DFT results

Hf1 S6 Sn1 Zr1, Ti_Sn in a sheet, 1 out of 4 by r2SCAN → IP 6.89 eV
Pb3 S1 Se1 Te1 (C2/m, #12), (1 0 0) surface, 13.0 Å slab by PBEsol → IP 4.42 eV
Bi1 In1 Te2 (R-3m, #166), (11-20) surface, 9.0 Å slab by PBEsol → IP 4.18 eV
Be2Zn3SSe4 (I-4m2), (100) surface, 3.8 Å film by HISS → IP 6.44 eV
C3NH5Br (P-1, #2), nanosheet, 2 monolayers by HLE17 → IP 8.16 eV
Pb1 Se6 Sn5 (C2/m, #12), (0 1 0) surface, 12.7 Å slab by BEEF-vdW → IP 4.82 eV
zinc-blende CdSe, (1 1 0) surface, 4.3 Å slab by PBE0@PBE → IP 6.70 eV; vs experimental value: CdSe (phase not stated): ionisation energy = 6.62 eV (single crystal, (110) face, 1x1 surface)
Ag2GeTe3 (Cc), (010) surface, 20.0 Å film by mBEEF → IP 5.20 eV
Cl6 Cs1 Sn1 Y1 (P312, #149), (11-20) surface, 14.3 Å slab by HSE06 → IP 6.87 eV
Al3 As1 Sb2 (P6_3mc, #186), (10-10) surface, 11.0 Å slab by PBEsol → IP 4.82 eV
Se1 Sn1 (I4/m, #87), (1 1 0) surface, 12.1 Å slab by PBEsol → IP 5.26 eV; vs experimental value: Se1 Sn1 (orthorhombic (GeS-type, Pnma)): ionisation energy = 4.92 eV ((100) face, XPS secondary cut-off)
RhSbS3, sheet by r²SCAN+rVV10 → IP 5.22 eV